{"formula": "BaMn2P2", "sg": "#139", "xc": "LAK", "isotropic shear modulus [GPa]": 30.8, "isotropic Young's modulus [GPa]": 77.3, "isotropic Poisson's ratio": 0.256, "elastic constant C11 [GPa]": 121, "elastic constant C12 [GPa]": 17.6, "elastic constant C13 [GPa]": 28.4}
{"formula": "double perovskite strontium yttrium tantalate", "case": "on the r2SCAN+D4 structure", "xc": "r2SCAN", "electronic permittivity": 4.04}
{"formula": "CsCl-type ScRu", "xc": "PET-MAD (a learned potential that was trained on r2SCAN), at its own relaxed structure and not DFT's", "formation energy [eV per atom]": -0.6, "experiment": "formation enthalpy -89 kJ/mol (powder, direct synthesis calorimetry)"}
{"formula": "iron trigallide (FeGa3)", "sg": "#136", "xc": "r2SCAN+D3", "formation energy [eV per atom]": -0.1, "experiment": "formation enthalpy -99.2 kJ/mol (powder, 298 K, direct synthesis calorimetry)"}
{"formula": "α-K2Hg3Sn2S8", "xc": "r2SCAN", "calculated least direct gap [eV]": 2.27}
{"formula": "Ti2InC", "sg": "P63/mmc", "xc": "AM05", "lattice constant a [Å]": 3.104, "lattice constant c [Å]": 14.039, "experiment": "a = 3.13, c = 14.06 Å (MAX phase)"}
{"formula": "potassium fluoride (KF)", "sg": "#225", "case": "on the r2SCAN structure", "xc": "HSE06 with spin-orbit coupling", "calculated band gap [eV]": 8.2, "experiment": "band gap 10.8 eV"}
{"formula": "kotoite (magnesium orthoborate)", "xc": "PBEsol", "lattice constant a [Å]": 4.504, "lattice constant b [Å]": 5.389, "lattice constant c [Å]": 8.434, "experiment": "a = 4.497, b = 5.398, c = 8.416 Å (diffraction, on the paper's own axes)"}
{"formula": "Na2Be4(B2O5)(BO3)2", "sg": "#1", "xc": "HSE06", "formation energy [eV per atom]": -2.6}
{"formula": "scheelite-type lithium gadolinium fluoride", "xc": "revPBE+D3", "volume [Å³ per atom]": 13}
{"formula": "orthorhombic strontium hafnate", "sg": "#62", "case": "on the r2SCAN structure", "xc": "CAM-B3LYP", "calculated least direct gap [eV]": 9.03, "experiment": "SrHfO3 (Pnma): band gap 6.1 eV (film, spectroscopic ellipsometry)"}
{"formula": "green phase BaYb2CuO5", "xc": "r2SCAN", "calculated band gap [eV]": 0.3}